Computed values

Compound	Space group	System	Functional	Remark	Result	observed
tetragonal Sc2Rh4GaAl	P4/mmm	-	r2SCAN	-	ΔH_f -1.11 eV per atom	-
tetragonal Na3MnCl5	I4/mcm	-	PBEsol	-	electron effective mass m* 3.68 m_e	-
monoclinic BiAs7S12	Pm	under biaxial strain of -0.8% in the (010) plane	B3PW91	-	theoretical band-gap energy 2.03 eV	-
Ti2Mn4Al3	P-3m1	-	PBEsol	-	ΔH_f -0.33 eV per atom	-
tetragonal Zr8Rh2FeNi	P4212	-	r2SCAN	-	average volume per atom 19.2 Å3/atom	-
Nb2WCo4Ni	Pmmm	-	PET-OMat-S (machine-learned potential)	-	ΔH_f -0.05 eV per atom	-
rhombohedral Cu6Sn	R-3m	under biaxial strain of +2.25% in the (10-10) plane	r2SCAN	-	(10-10) out-of-plane strain -2.971 %	-
tetragonal AgNi2VS4	P-42m	under biaxial strain of +1% in the (001) plane	r2SCAN	-	N(E) within ~0.2 eV of E_F 0.522 states/eV per atom; near-E_F spin polarization -94.71 %; largest single-site spin moment (m_max) 0.722 Bohr magnetons	-
Cd3Mg2Te5	R3m	-	PBEsol	-	theoretical lowest direct bandgap 1.061 eV	Cd0.6Mg0.4Te (alloy, F-43m): band gap 2.35 eV (film, 5 K)
monoclinic Sn4Se3SC4N4F4	Pm	under biaxial strain of +1.5% in the (001) plane	rev-vdW-DF2	-	energy relative to the unstrained structure 0.894 meV/atom; average of the two in-plane principal stresses (tension taken as positive) 0.528 GPa	-
tetragonal PtNi2Ga	I-4m2	7.5 GPa	r2SCAN	-	average volume per atom 12.1 Å3/atom	-
La3Al15Ge5O37	Cc	-	MACE-MPA-0 (machine-learned potential)	without LO-TO splitting	top zone-centre optical mode 894 cm^-1	-